ScGaO3 [Pm-3m, no. 221] / GGA-PBEsol / volume: 13.0 A^3/atom
GeSi4C4Sn [P3m1, no. 156], ε_biax = -1.6% in the (11-20) plane / GGA-PBE / volume: 13.2 A^3/atom
PtAlPb [Imma, no. 74] / PET-OMat-S (machine-learned potential) / volume: 20.1 A^3/atom
Pb2ZrTaO6 [P4/mmm], at 4 GPa / GGA-PBEsol / volume: 13.5 A^3/atom
Al4PN3 [P-43m, no. 215] / r2SCAN+SOC / volume: 12.6 A^3/atom
TaWCo6 [P-6m2, no. 187] / PET-OMat-S (machine-learned potential) / volume: 11.8 A^3/atom
WMo4C5 [Amm2, no. 38], ε_biax = +1.6% in the (001) plane / MACE-MPA-0 (machine-learned potential) / volume: 10.5 A^3/atom
Ta3BiN4O4 [Cm, no. 8] / r2SCAN meta-GGA / volume: 14.2 A^3/atom
Bi2Al4O9 [Pbam, no. 55], under uniaxial strain of +2% in the [010] direction / r2SCAN meta-GGA / volume: 12.0 A^3/atom [lab value: unstrained Bi2Al4O9 (Pbam): volume 11.91 Å³/atom (diffraction)]
In3PAs2 [P3m1, no. 156] / GFN1-xTB (tight binding) / volume: 27.5 A^3/atom
NbTi2MoS8 [P-6m2, no. 187], under uniaxial strain of +0.8% in the [11-20] direction / PBE+D3(BJ) / volume: 18.1 A^3/atom
TaC [P63/mmc] / DFT-LDA / volume: 12.6 A^3/atom [lab value: TaC (Fm-3m): volume 11.04 Å³/atom (diffraction)]
L12 TiCo3 / GGA-PBE / volume: 11.8 A^3/atom [lab value: volume 11.38 Å³/atom (diffraction)]
SiC [Pmma, no. 51] / BLYP / volume: 11.3 A^3/atom [lab value: SiC (R3m): volume 10.33 Å³/atom (diffraction)]
Pb3GeSn2 [Imm2, no. 44] / MACE-MPA-0 (machine-learned potential) / volume: 36.7 A^3/atom
NbVNi6 [C2/m, no. 12], under uniaxial strain of +2% in the [001] direction / MACE-MPA-0 (machine-learned potential) / volume: 12.1 A^3/atom